Compound & Space group & System & measured & Functional & Remark & ω$_{max}$(Γ) [cm^-1] \\
\hline
Ti2ZrNi4Sb4 & I-42m & +1.5% shear strain between [100] and [001] & - & DFT-PBEsol & without LO-TO splitting & 279 \\
MoSnO$_4$ & P2$_1$3 & -1.5% (001) biaxial strain & MoSnO4 (P213): highest zone-centre phonon 911 cm⁻¹ (nanostructure, Raman) & DFT-PBEsol & without LO-TO splitting & 915 \\
Zr$_2$Al$_3$Ge & Pmm2 & - & - & DFT-r2SCAN & without LO-TO splitting & 473 \\
Ag$_2$CdGeSe$_2$Te$_2$ & Fmm2 & - & - & DFT-r2SCAN & without LO-TO splitting & 242 \\
CdZnIn$_4$O$_8$ & R3m & -0.8% (0001) biaxial strain & - & MACE-MPA-0 (machine-learned potential) & without LO-TO splitting & 598 \\
BAl$_4$N$_2$As$_3$ & I$\bar{4}$m2 & - & - & DFT-PBEsol & without LO-TO splitting & 618 \\
SrPbMgO2ICl & Cm & on the lattice of SrPbCdO2ICl & - & DFT-HSE06 & without LO-TO splitting & 562 \\
Al$_2$CO (aluminum monoxycarbide) & R$\bar{3}$m & +2.25% (10$\bar{1}$0) biaxial strain & - & DFT-PBEsol & without LO-TO splitting & 726 \\
TlSiS$_3$ & P$\bar{3}$1m & - & - & r²SCAN+D3(BJ) & without LO-TO splitting & 536 \\
Ge$_2$Si & I4/mcm & - & - & DFT-r2SCAN & without LO-TO splitting & 237 \\
InVSe2 & P-6m2 & - & - & DFT-PBEsol & without LO-TO splitting & 384 \\
rhombohedral molybdenum disulfide & - & -2% [1$\bar{1}$00] uniaxial strain & unstrained MoS2 (P63/mmc): highest zone-centre phonon 470 cm⁻¹ (300 K, infrared reflectivity) & rVV10 & without LO-TO splitting & 444 \\
Ru$_2$AuAl$_3$ & Cmmm & - & - & DFT-HSE06 & without LO-TO splitting & 352 \\
Er$_2$ScInO & P4/mmm & - & - & SevenNet-l3i5 (machine-learned potential) & without LO-TO splitting & 301 \\
SnGe3Si6 & I-4m2 & -3% uniaxial strain along [110] & - & PET-MAD-S 1.6 (machine-learned potential) & without LO-TO splitting & 481 \\
ZrNi$_6$P$_4$ & P$\bar{6}$m2 & - & - & SevenNet-l3i5 (machine-learned potential) & without LO-TO splitting & 406 \\